Computed values

triclinic ordered Ga0.5Al0.5As [P1], neutral Al-site vacancy (site 3 of 3), calculated in a cell of 24 atoms by MS2 => maximum local spin moment 0.145 Bohr magnetons
hexagonal vanadium monoselenide [P63/mmc], (11-20) face, 5.5 Å thick film by HSE03 (remark: not the ground state) => maximum local spin moment 2.208 Bohr magnetons
Cu3BiSe2O8Cl francisite by PBE+D3(BJ) => maximum local spin moment 0.603 Bohr magnetons
trigonal ordered In0.25Al0.75N [P3m1], neutral In-site vacancy, calculated in a cell of 32 atoms by r²SCAN => maximum local spin moment 0.607 Bohr magnetons
rutile-type vanadium(II) fluoride by GGA-PBE => maximum local spin moment 2.598 Bohr magnetons
cobalt disilicide, slab model of the (111) surface, ~12 Å thick, outermost Si replaced by W by GGA-PBE (remark: doubtful) => maximum local spin moment 0.251 Bohr magnetons
GaAl2B2N5 [R3m], C substituting for N (site 3 of 5), 6.67% C by GGA-PBE => maximum local spin moment 0.258 Bohr magnetons
trigonal MnFeTe2 [P-3m1], (10-10) face, 14.4 Å thick film by GGA-PBE => maximum local spin moment 3.632 Bohr magnetons
trigonal RuCo2 [P-3m1], (0001) face, 12.2 Å thick film by GGA-PBEsol (remark: not the ground state) => maximum local spin moment 1.485 Bohr magnetons
GeAsSe, In-on-Ge substitution (site 2 of 2) in a sheet, sublattice concentration 1/8 by DFT-LDA => maximum local spin moment 0.051 Bohr magnetons
rock-salt europium monoxide by GGA-PBEsol => maximum local spin moment 6.516 Bohr magnetons [experiment: ordered moment 6.9 μB (rock salt, for Eu)]
rhombohedral ReAg2Cl6 [R-3] by DFT-LDA => maximum local spin moment 2.025 Bohr magnetons
orthorhombic HfTi2VO8 [Cmmm] by MS2 => maximum local spin moment 0.949 Bohr magnetons
rutile-type cobalt(II) fluoride by GGA-PBEsol => maximum local spin moment 2.545 Bohr magnetons [experiment: ordered moment 2.57 μB (rutile, powder, for Co, neutron diffraction)]
wolframite nickel tungstate, (001) face, 7.4 Å thick film by GGA-PBEsol => maximum local spin moment 1.538 Bohr magnetons
rutile molybdenum dioxide [P42/mnm] by GGA-PBE => maximum local spin moment 1.146 Bohr magnetons